Simulation summary

DFT-PBE predicts that orthorhombic Cs2CrO4 in Pnma has a cell parameter a of 8.591 angstrom, a lattice constant b of 6.417 angstrom and a c lattice constant of 11.456 angstrom. In the lab, Cs2CrO4 (Pnma) shows a = 8.363, b = 6.226, c = 11.135 Å (diffraction, on the paper's own axes). DFT-HSE06 gives rutile MnF2 in P42/mnm a highest Γ phonon frequency (with NAC) of 484 cm^-1. vdW-DF-cx gives rutile-type RuO2 (remark: the same as without the splitting, since it is a metal in vdW-DF-cx) a highest Γ phonon frequency (with NAC) of 713 cm^-1. PBE0 gives tetragonal Tl2CdSnSe4 in I-42m a ΔHf of -0.55 eV atom⁻¹. PBE0 predicts that RbCu2VS4 in Ama2 has a ΔHf of -0.97 eV atom⁻¹. G0W0 from HSE06 predicts that orthorhombic Ba2InSbSe5 in Cmc21 (geometry from r2SCAN plus rVV10 nonlocal correlation) has a calculated minimum direct energy gap of 2.44 eV. HSEsol predicts that NaVSi2O6 in C2/c has a G (polycrystalline average) of 75.4 GPa, an E_iso of 189 GPa, an isotropic Poisson's ratio of 0.255, an elastic stiffness constant C11 of 231 GPa, an elastic stiffness constant C12 of 99.1 GPa and an elastic stiffness constant C13 of 57.9 GPa. RPBE gives rock salt MnO in Fm-3m an atomic volume of 11.3 Å^3/atom. Measurements on MnO (Fm-3m) find a volume of 10.97 Å³/atom (diffraction). r²SCANh, Reuss's bound, as under hydrostatic pressure gives tetragonal CsPb2Br5 in I4/mcm a bulk modulus B of 13 GPa. In experiments on it, the bulk modulus is 11.5 GPa (tetragonal layered, high-pressure diffraction). vdW-DF-cx predicts that tetragonal Fe2B in I4/mcm has a cell parameter a of 5.008 angstrom and a c lattice constant of 4.184 angstrom. When it is measured, a = 5.109 Å (tetragonal). MS2 gives monoclinic Li2In2SiSe6 in Cc a cell parameter a of 12.710 angstrom, a lattice constant b of 7.424 angstrom, a c lattice constant of 12.636 angstrom and a beta of 109.68 deg. Measurements on Li2In2SiSe6 (Cc) find a = 12.621, b = 7.379, c = 12.58 Å (single crystal, 296 K, single-crystal diffraction, on the paper's own axes). r²SCAN+D4 gives pyrite-type RhSe2 in Pa-3 a ΔHf of -0.47 eV atom⁻¹. DFT-HSE06 predicts that diamond cubic Si in Fd-3m (remark: without LO-TO splitting) has a highest Γ-point phonon frequency of 528 cm^-1. Measurements on Si (Fd-3m) find a highest zone-centre phonon of 521 cm⁻¹ (diamond, Raman scattering). r²SCAN0 gives monoclinic Ba2CuTeO6 in C2/m a ΔHf of -2.06 eV atom⁻¹. DFT-r2SCAN gives σ-Ta2Al in P42/mnm a cell parameter a of 9.904 angstrom and a c lattice constant of 5.188 angstrom. In the lab, it shows a = 9.828, c = 5.232 Å (Nb2Al type). DFT-PBEsol predicts that β-Ga2O3 in C2/m has a ΔHf of -1.93 eV atom⁻¹. Experimentally, it has a formation enthalpy of -1079 kJ/mol. AM05 predicts that tetragonal Ta5Ge3 in I4/mcm has an atomic volume of 16.2 Å^3/atom. revPBE+D3 predicts that Na2SO3 in P-3 has an atomic volume of 13.1 Å^3/atom. As measured, it has a volume of 13.10 Å³/atom (diffraction). DFT-HSE06 gives monoclinic Tl2Hg3S4 in C2/c a cell parameter a of 12.133 angstrom, a lattice constant b of 6.693 angstrom, a c lattice constant of 13.684 angstrom and a beta of 111.22 deg. PBE+U predicts that Al2Mo3O12 in P21/c (remark: of the electrons alone, at long wavelengths) has an index of refraction of 1.77 and a n_max − n_min of 0.0233. PBEsol with its own U and V predicts that K2PdSe10 in Pbam (on the r2SCAN+rVV10 structure) has a calculated band gap of 0.90 eV. DFT-PBEsol predicts that zinc blende AlAs (remark: of the electrons alone, at long wavelengths) has an index of refraction of 3.09 and a n_max − n_min of 0.000. Measurements on it find a refractive index of 3.2 (300 K). BLYP predicts that rock salt GdAs (remark: in its own antiferromagnetic order) has a net spin moment of 0.00 μB per atom. PBE0 gives monoclinic KSb5S8 in Pc a calculated band gap of 3.02 eV. Experimentally, it has an optical gap of 1.82 eV (crystalline).